Simulation summary

Ca3MgO4 (#65)
functional: vdW-DF-cx
mean atomic volume: 12.8 Å³ per atom

Ta4Pd (#2)
functional: PET-MAD-S 1.6 (machine-learned potential)
mean atomic volume: 17.4 Å³ per atom

HfTe (#129)
functional: r2SCAN+rVV10
mean atomic volume: 24.7 Å³ per atom

Na3Ca2TaO6 (#70)
functional: r2SCAN+rVV10
mean atomic volume: 12.5 Å³ per atom
experiment: volume = 12.81 Å³/atom (298 K, diffraction)

CaFePN (#129)
functional: r2SCAN+rVV10
mean atomic volume: 13.2 Å³ per atom

MgCdAgCu (F222)
functional: HSE06
mean atomic volume: 17.4 Å³ per atom

CoPtCu5 (Cm)
functional: PBEsol
mean atomic volume: 12.0 Å³ per atom

MoRh (P4/mmm)
functional: r2SCAN
mean atomic volume: 14.5 Å³ per atom

CaRhIrSn2 (#129)
functional: MACE-MPA-0 (machine-learned potential)
mean atomic volume: 22.0 Å³ per atom

Mg5Ta4 (#139)
functional: PBEsol
mean atomic volume: 19.4 Å³ per atom

MgGePAs (#24)
functional: PBEsol
mean atomic volume: 23.2 Å³ per atom

LaYbSe2S (#36)
functional: r2SCAN
mean atomic volume: 25.9 Å³ per atom